Y4Sn3Ge in Cm / r2SCAN / mass per unit volume 6.172 g/cm^3 / nearest-neighbor distance averaged over all atoms 2.988 angstrom / lattice constant a 8.921 angstrom / length of lattice vector b 8.405 angstrom / lattice parameter c 6.059 angstrom / β (conventional cell) 111.7 °
Ba1 Si2 in P63/mmc / r2SCAN / bulk resistivity at room temperature 30.2 μΩ·cm
MnRhPtSn in F-43m / r2SCAN / mean density of states in a window of roughly ±0.2 eV centred on EF 0.692 states/eV per atom / Fermi-surface average of vF 4.773 10⁵ m/s / spin polarisation in the vicinity of the Fermi level -38.02 % / largest on-site spin moment 4.183 Bohr magnetons
Ba1 Li2 Se2 Sn1 Te2 in Fmm2, in the Li2SrSnTe2Se2 lattice / N12-SX / calculated energy gap 1.76 eV
Al1 Cu1 Mg1 Te4 Zn1 in I-4 / PBEsol / hole effective mass (harmonic mean over directions) 0.312 m₀ / G_VRH 19.85 GPa / Hill-averaged Young's modulus 52.49 GPa / highest zone-center phonon frequency of the computed cell 298.6 1/cm / mixing enthalpy with respect to I-42m CuZn2AlTe4 and I-42m CuMg2AlTe4 2.865 meV/atom / VRH Poisson's ratio 0.322
Al2 Cu2 Nb1 Pd2 Ti1 in P-4m2 / r2SCAN / mean density of states in a window of roughly ±0.2 eV centred on EF 0.291 states/eV per atom
rock-salt NaBr, uniaxial strain ∥ [110]: +1% / rSCAN / calculated lowest direct bandgap 4.789 eV [measured: unstrained NaBr (rock-salt, Fm-3m): band gap 7.5 eV (approximate)]
Ba1 Cd1 O6 Sr1 Te1 in Cm / PBEsol (remark: without LO-TO splitting) / top zone-centre optical mode 688 1/cm
Au1 Pd2 V1 in P4/mmm / PBEsol / mean density of states in a window of roughly ±0.2 eV centred on EF 0.918 states/eV per atom / Fermi-surface average of vF 3.794 10⁵ m/s / G_VRH 66.50 GPa / Hill-averaged Young's modulus 179.6 GPa / second-order elastic constant C11 327.7 GPa / second-order elastic constant C12 119.4 GPa
PbSi6C7 in R3m / rVV10 / calculated energy gap 0.28 eV
Ag1 Al1 F6 Tl2 in Fm-3m / SevenNet-l3i5 (machine-learned potential) / E_f -2.42 eV/atom
2H-WS2 in P63/mmc, at 4.5 GPa / GFN1-xTB (tight binding) / calculated lowest direct bandgap 2.108 eV [measured: WS2 (P63/mmc): smallest direct gap 1.97 eV (roughly, as the A exciton's energy, at an unstated temperature, by spectroscopic ellipsometry, on exfoliated multilayer flakes)]
Rh5 V3 in Amm2 / HSE12 / calculated energy gap 0.00 eV
Bi1 Na1 Sr1 in F-43m / TM / average electron effective mass 0.13 m₀
Ni6 Sb1 Si1 in P4/mmm / PBEsol / E_f -0.34 eV/atom
Au1 In1 Se2 in R3m / PET-MAD-S 1.6 (machine-learned potential) (remark: without LO-TO splitting) / top zone-centre optical mode 162 1/cm